When La3IrPt in R3, #146 is calculated with r2SCAN, the V/N is 27 A^3/atom.

We ran r²SCAN+rVV10 on Pd2AuGa in P4/mmm, #123 and found that its V/N is 15 A^3/atom.

We ran r2SCAN on scandium monocarbide in I4/mmm, #139 and found that its V/N is 14 A^3/atom.

When layered LiMoO2 in R-3m, #166 is calculated with PBEsol, the V/N is 9 A^3/atom.

We ran HSE06+D3 on Cu2BeSiTe4 in I-42m, #121 and found that its V/N is 24 A^3/atom.

As measured, Cu2TiAl (Fm-3m) has a volume of 13.66 Å³/atom (diffraction). When Cu2TiAl in Fm-3m, #225 is calculated with r2SCAN, the V/N is 13 A^3/atom.

We ran r2SCAN on Ca2AlSnSi2O9F in P1 and found that its V/N is 12 A^3/atom.

When Cu16OsMo7O32 in P1, #1 is calculated with HSEsol, the V/N is 13 A^3/atom.

We ran r²SCANh on AgPtO2 in P2/m, #10 and found that its V/N is 13 A^3/atom.

Measurements on ZrOS (P213) find a volume of 15.40 Å³/atom (diffraction). We ran HSE06 on zirconium oxysulfide in P213, #198 and found that its V/N is 15 A^3/atom.

Measurements on Bi2TeSe2 (R-3m) find a volume of 29.43 Å³/atom (diffraction). We ran HSE06+D3 on skippenite (Bi2TeSe2) in R-3m, #166 and found that its V/N is 29 A^3/atom.

When Sb (R-3m) is measured, the volume is 30.20 Å³/atom (diffraction). When rhombohedral antimony in R-3m, #166 is calculated with r²SCAN+D4, the V/N is 31 A^3/atom.

When Hg7Cd24ZnSe32 in P-43m is calculated with r²SCAN+rVV10, the V/N is 28 A^3/atom.

When TbMn4Al8 in I4/mmm, #139 is calculated with r2SCAN, the V/N is 15 A^3/atom.

We ran r2SCAN on Zr3TiO8 in Fmm2, #42 (nonmagnetic calculation) and found that its V/N is 11 A^3/atom.

When Ti15OsSi16 in Cm, #8 is calculated with r2SCAN, the V/N is 15 A^3/atom.